First-principles data

formula & symmetry & case & expt. & method & remark & result \\
\hline
Cs$_{2}$CaH$_{2}$Cl$_{2}$ & #123 & - & - & HSE06 & - & calculated direct band gap 5.048 eV \\
Ge$_{4}$WPbO$_{8}$ & #10 & - & - & PBEsol & - & heat of formation -1.30 eV atom⁻¹ \\
cadmium titanate & #161 & with the lattice vectors of ZnTiO$_{3}$ & - & PBEsol & - & mean nearest-neighbor separation 1.905 Å; average distance from the Cd site to its 6 nearest neighbors 2.296 Å \\
Lu$_{2}$TaNbO$_{8}$ & #71 & uniaxial strain ε = -1.2% along [001] & - & PET-OMAD-S (machine-learned potential) & - & mean atomic volume 12.8 Å³/atom \\
InAlAsSb & Pmm2 & - & - & PET-OMat-S (machine-learned potential) & - & mean atomic volume 29.6 Å³/atom \\
MgSnN2 & P3m1 & at 16 GPa & - & MACE-MPA-0 (machine-learned potential) & - & mean atomic volume 13.1 Å³/atom \\
t-zirconia & - & - & ZrO2 (P21/c): bulk modulus 159 GPa (powder, 298 K, synchrotron X-ray diffraction under hydrostatic pressure) & r²SCAN & - & bulk modulus B$_{0}$ 188 GPa \\
GeSc$_{2}$Se$_{2}$Te$_{2}$ & #119 & +1.5% biaxial (001) strain at constant perpendicular cell length & - & PBEsol & - & strain-induced change in total energy 5.446 meV atom⁻¹; avg. in-plane stress (+ = tension) 2.252 GPa \\
Sc$_{2}$MnS$_{4}$Cl$_{2}$ & #139 & - & - & PBE & - & density of states N(E) averaged over approximately E$_{F}$ ± 0.2 eV 0.529 states/eV per atom; max. atomic spin moment m$_{s}$ 3.281 μB \\
TaWN$_{2}$ & #123 & - & - & optB88-vdW & doubtful & mean magnitude of the group velocity on the Fermi surface 6.233 10⁵ m/s \\
InGaO$_{3}$ & #8 & uniaxial strain ∥ [001]: +3%, transverse dimensions constant & - & LDA & doubtful & directionally averaged hole effective mass (harmonic mean) 2.646 m_e \\
SrFeO$_{2}$ & #123 & - & volume 13.84 Å³/atom (diffraction) & r2SCAN+rVV10 & - & mean atomic volume 13.5 Å³/atom \\
tin dioxide & #141 & with the lattice vectors of TiO$_{2}$ & unstrained SnO2 (rutile, P42/mnm): highest zone-centre phonon 782 cm⁻¹ (single crystal, B2g) & PBEsol & without LO-TO splitting & maximum zone-center phonon frequency (no LO-TO splitting) 987 cm⁻¹ \\
Zn$_{2}$HgS$_{2}$Se & #8 & - & - & LDA & - & frequency of the lowest Γ-point optical mode (negative values denote imaginary frequencies) 40.74 cm⁻¹ \\
TaTiSi2 & Cmmm & on the lattice of ZrTiSi2 & - & LDA (VWN) & - & density of states N(E) averaged over approximately E$_{F}$ ± 0.2 eV 0.590 states/eV per atom \\
Fe$_{3}$Co$_{3}$Cd$_{2}$C$_{2}$ & #99 & - & - & PBEsol & - & heat of formation 0.08 eV atom⁻¹ \\
alpha-sodium cobalt oxide & - & - & highest zone-centre phonon 586 cm⁻¹ (powder, Raman scattering) & PBE & without LO-TO splitting & maximum zone-center phonon frequency (no LO-TO splitting) 557 cm⁻¹ \\
Zr6TiTe2 & P-62m & - & - & SCAN & - & mean atomic volume 21.9 Å³/atom \\
TaCo$_{3}$ & #166 & under biaxial strain of +1.2% in the (0001) plane & - & EAM (force field) & - & strain-induced change in total energy 4.128 meV atom⁻¹; avg. in-plane stress (+ = tension) 4.352 GPa \\
GaMnCu2Te4 & I-4 & +1.6% biaxial strain in the (001) plane, other dimensions held & - & PBEsol & - & mean nearest-neighbor separation 2.583 Å; shortest Ga nearest-neighbour distance 2.665 Å; longest center-to-vertex distance in the Ga coordination polyhedron 2.665 Å \\
SrHfP$_{2}$ & #166 & 1 GPa & - & SevenNet-l3i5 (machine-learned potential) & without LO-TO splitting & maximum zone-center phonon frequency (no LO-TO splitting) 306 cm⁻¹ \\
LaLuAl2O6 & P4/mmm & - & - & PBEsol & - & directionally averaged hole effective mass (harmonic mean) 1.348 m_e \\
Mn$_{3}$CoCu$_{2}$Al$_{6}$ & #123 & 20 GPa & - & SevenNet-0 (machine-learned potential) & - & mean atomic volume 11.5 Å³/atom \\
CdMnTe$_{2}$ & #160 & - & - & PBE & not the ground state & mean atomic volume 34.0 Å³/atom \\
NaTl-type lithium aluminide & - & - & formation enthalpy -13 kcal/mol (298 K) & r²SCAN & - & heat of formation -0.19 eV atom⁻¹ \\
Rb$_{2}$Mg$_{2}$SbBi & #99 & - & - & HSE06@PBE & - & calculated direct band gap 1.259 eV \\
Zr3S4 & Cmmm & +1.5% biaxial strain in the (100) plane & - & PET-OMat-S (machine-learned potential) & - & strain-induced change in total energy 4.677 meV atom⁻¹; avg. in-plane stress (+ = tension) 2.481 GPa \\
HgCdSeTe & #6 & - & - & r²SCAN & - & relative energy E$_{rel}$ (reference: Pmm2 ordering) -1.124 meV atom⁻¹ \\
W$_{3}$Mo$_{5}$ & #5 & under biaxial strain of +1.2% in the (001) plane & - & PBEsol & - & mean atomic volume 15.6 Å³/atom \\
CsAu2Cl3 & Cmcm & - & - & PBEsol & - & heat of formation -0.69 eV atom⁻¹ \\
Fe$_{4}$CoNi$_{3}$ & #99 & +2.4% biaxial (100) strain at constant perpendicular cell length & - & revPBE & - & net magnetic moment μ 1.75 μB/atom \\
cadmium bromide & - & free-standing 2D crystal & - & PBE+D3(BJ) & - & valence band maximum below the vacuum level 7.20 eV \\